First-principles data

Measurements on LaB3O6 (monoclinic, C2/c) find a density of 4.18 g/cm³ (single crystal). At the PBE level, monoclinic lanthanum metaborate (C2, no. 5) shows a lattice parameter along the a axis of 6.346 Å, a cell parameter along the b axis of 6.074 Å, a c-axis lattice parameter of 6.665 Å, a mass density of 3.688 g/cm^3, an average nearest-neighbor distance of 1.481 Å and an angle between the a and c axes of the conventional cell of 110.4 deg.

At the PBEsol level, WMo2Pt6 (C2/m) shows a lattice parameter along the a axis of 9.153 Å, a cell parameter along the b axis of 2.747 Å, a c-axis lattice parameter of 11.41 Å, a mass density of 19.15 g/cm^3, an average nearest-neighbor distance of 2.716 Å and an angle between the a and c axes of the conventional cell of 110.8 deg.

At the PET-OMat-S (machine-learned potential) level, monoclinic Nb5Ta2C7 (C2/m, no. 12) (C2/m chemical order, 38% hetero-pairs) shows a heat of formation of -0.6 eV/atom.

At the rev-vdW-DF2 level, trigonal PtSnVSe6 (P3m1, no. 156) shows a heat of formation of -0.4 eV/atom.

At the PBE0@PBE level, orthorhombic SnTeO4 (Cmmm, no. 65) (at 10 GPa) shows a calculated band gap Eg of 2.1 eV.

According to WC, trigonal strontium magnesium niobate (P-3m1, no. 164) (+0.5% strain applied along the [11-20] axis) (remark: doubtful: it includes the strain energy of another functional's geometry) has a strain-induced change in total energy of 0.928 meV per atom.

According to r²SCAN, MgAl2HfO6 (R32) has a conduction-band effective mass of 0.55 m_0.

According to r²SCAN, cubic perovskite NbSrO3 (Pm-3m, no. 221) has a density of states within about 0.2 eV of the Fermi energy of 0.247 states/eV per atom.

Experimentally, unstrained Cu2O (Pn-3m) has a highest zone-centre phonon of 79 meV, or 637 cm⁻¹ (Γ4- (Γ15-) mode). According to PET-OMat-S (machine-learned potential), cuprite cuprous oxide (+1.5% strain applied along the [111] axis) (remark: without LO-TO splitting) has a highest optical phonon frequency at Γ of 634 cm-1.

At the rev-vdW-DF2 level, Al4Se3S (P3m1) (-1.5% biaxial strain in the (0001) plane) shows a calculated band gap Eg of 1.3 eV.

According to MACE-MPA-0 (machine-learned potential), Au2AgSn (Amm2) (+4.5% uniaxial strain along [001], other dimensions held) has a strain-induced change in total energy of 9.863 meV per atom and a σ (uniaxial, tension positive) of 3.239 GPa.

According to PBEsol, orthorhombic VTiNb2O8 (Pmmm, no. 47) (+1.5% biaxial strain parallel to (001)) has a V/N of 11 Å^3/atom.

According to PET-OMAD-S (machine-learned potential), Cs2HgGeCl6 (Amm2) (+1.5% uniaxial strain along [001]) has a strain-induced change in total energy of 0.463 meV per atom and a σ (uniaxial, tension positive) of 0.323 GPa.

According to r²SCAN, hexagonal aluminum phosphide (P-6m2, no. 187) has a density of states within about 0.2 eV of the Fermi energy of 0.272 states/eV per atom, an average vF of 12.35 10⁵ m/s and an E − EZB of 611.8 meV per atom.

According to PBEsol, Zn2Bi (P63/mmc) has a mass density of 8.980 g/cm^3, an average nearest-neighbor distance of 2.834 Å, a lattice parameter along the a axis of 5.059 Å, a c-axis lattice parameter of 5.668 Å and an avg. 1NN shell distance (Zn site) of 3.141 Å.

At the LDA level, NaCrSe2 (R-3m) (-1.5% uniaxial strain along [1-100]) (remark: doubtful) shows a harmonic average of the effective mass of holes over crystal directions of 2.488 m_0.

At the PET-MAD-S 1.6 (machine-learned potential) level, tetragonal ordered Ba0.5Sr0.5TiO3 (P4/mmm, no. 123) (at 3 GPa) shows a V/N of 12 Å^3/atom.

According to GFN1-xTB (tight binding), orthorhombic CSi3 (Imm2, no. 44) has a V/N of 16 Å^3/atom.

According to PBE+D3(BJ), trigonal ordered In0.25Ga0.75Te0.25Se0.75 (P3m1, no. 156) has a calculated band gap Eg of 0.3 eV.

At the PBEsol level, triclinic GaScGeSiO7 (P1, no. 1) (-2% biaxial strain parallel to (001)) shows a conduction-band effective mass of 0.45 m_0.

At the PET-MAD-S 1.6 (machine-learned potential) level, TaO2F (P42/mmc) (-0.8% biaxial strain in the (100) plane) shows a V/N of 15 Å^3/atom.

At the PBE level, TaNbO5 (Pm) (+3% uniaxial strain along [001], other dimensions held) shows a calculated direct band gap of 2.400 eV.

Measurements on Zn2MgO3 (alloy, P63mc) find a band gap of 3.99 eV (film, optical transmission). At the HSE06@PBE level, orthorhombic Zn2MgO3 (F222, no. 22) shows a calculated band gap Eg of 3.1 eV.

According to rev-vdW-DF2, rhombohedral W2TiSe6 (R-3, no. 148) has a heat of formation of -0.6 eV/atom.